DFT results

AM05 gives Pt2AuZn3 (P4/mmm) a cell volume per atom of 14.4 A^3/atom.
DFT-LDA predicts that InSnIBr2 (C2/m) has a directional harmonic mean hole mass ⟨1/m_h*⟩⁻¹ of 0.407 m₀.
PET-MAD-S 1.6 (machine-learned potential) gives Ag2HgSiSSe3 (Cm) a G_H of 13.09 GPa, a Young's modulus (Voigt–Reuss–Hill average) of 35.84 GPa, a polycrystalline Poisson's ratio ν (Hill average) of 0.369, a longitudinal wave speed c_L in a polycrystal of 3.259 km s⁻¹, a v_t (polycrystal) of 1.484 km s⁻¹ and a Debye temperature Θ_D from the average sound velocity of 170.5 K.
SevenNet-l3i5 (machine-learned potential) predicts that BaRuRhP2 (I-4m2) has a G_H of 32.12 GPa, a Young's modulus (Voigt–Reuss–Hill average) of 85.31 GPa, an elastic stiffness constant C11 of 162.0 GPa, an elastic stiffness constant C12 of 81.98 GPa, an elastic stiffness constant C13 of 49.51 GPa and an elastic stiffness constant C33 of 97.33 GPa.
HISS predicts that WAlSe2S2 (Cmmm) has a N(E) within ~0.4 eV of E_F of 0.397 states/eV per atom and a highest Γ-point phonon frequency of the simulation cell of 448.4 cm⁻¹.
rVV10 gives Nb5Ru (P4/mmm) (+1.6% [100] uniaxial strain) a cell volume per atom of 17.8 A^3/atom.
HSE predicts that NiAl (Pmmn) has a cell volume per atom of 12.3 A^3/atom. In experiments on NiAl (Pm-3m), the volume is 11.96 Å³/atom (diffraction).
GGA-PBEsol predicts that K3H2F (I4/mmm) has a Debye temperature Θ_D from the average sound velocity of 319.9 K.
HSE gives Ti3TaZn2 (P-3m1) (remark: without LO-TO splitting) a maximum zone-center phonon frequency (no LO-TO splitting) of 269 cm⁻¹.
r²SCAN predicts that Mg2Hg4Se3S3 (P1) has a directional harmonic mean hole mass ⟨1/m_h*⟩⁻¹ of 0.301 m₀, a highest Γ-point phonon frequency of the simulation cell of 351.3 cm⁻¹ and an E_mix (ref. MgHg2S3 and MgHg2Se3, both Cmc21) of -6.229 meV/atom.
HSE predicts that Ba4Si2Se3S5 (P1) (remark: doubtful: it includes the strain energy of another functional's geometry) has an E_mix (ref. Ba2SiSe4 and Ba2SiS4, both P21/m) of 19.95 meV/atom.
PET-OMat-S (machine-learned potential) predicts that GaAs (P42/mnm) (+2.4% isotropic strain within the (001) plane) (remark: without LO-TO splitting) has a maximum zone-center phonon frequency (no LO-TO splitting) of 254 cm⁻¹. In experiments on unstrained GaAs (F-43m), the highest zone-centre phonon is 267.5 cm⁻¹ (zone-centre TO phonon).
r²SCAN predicts that Rb2AgTeH (P4/mmm) has a N(E) within ~0.4 eV of E_F of 0.210 states/eV per atom.
r2SCAN+SOC gives IrCu5 (R32) a ΔH_f of 0.07 eV/atom.
HSE gives Cu5Si (P-62m) (remark: doubtful: it includes the strain energy of another functional's geometry) a ΔH_f of -0.04 eV/atom.
DFT-LDA predicts that K2LiP (R3m) has a directional harmonic mean hole mass ⟨1/m_h*⟩⁻¹ of 0.494 m₀.